First-principles data

Compound & Symmetry & System & Functional & Result & experiment \\
\hline
YBiO4 & P2/c & - & DD-r2SCANH+SOC & calculated band gap 2.6 eV & - \\
LuAgO & P4/nmm & - & HSE & highest zone-centre vibration of the computed cell 630.6 cm⁻¹ & - \\
CrWPt2 & C2/m & - & HISS & calculated band gap 0.0 eV & - \\
Al2NP & P-4m2 & -2.4% uniaxial deformation along [100] & r²SCAN & volume 15 Å³/atom & - \\
Ta2Zr2CN & P3m1 & - & r²SCAN & volume 15 Å³/atom & - \\
La3Zn2Sn2 & Immm & - & TM & formation energy -0.7 eV/atom & - \\
wurtzite BeO & P63mc & +2% uniaxial strain along [1-100] & HSE & calculated smallest direct gap 9.408 eV & unstrained BeO (wurtzite, P63mc): band gap = 10.6 eV \\
ZB gallium arsenide & - & +3.6% uniaxial deformation along [111] & PET-OMat-S+D3(BJ) (machine-learned potential) & volume 24 Å³/atom & unstrained GaAs (F-43m): volume = 22.59 Å³/atom (diffraction) \\
KSe (dipotassium diselenide) & Cmce & - & B3LYP & calculated band gap 2.9 eV & - \\
Cd2GaAl2 & P2/m & - & vdW-DF-cx & density of states within about 0.2 eV of the Fermi level 0.404 states/eV per atom & - \\
Ga2TeSe & R3m & - & optB88-vdW & formation energy -0.5 eV/atom & - \\
BaMgAsF & P4/nmm & on the lattice of BaMgPF & N12-SX & calculated band gap 2.0 eV & - \\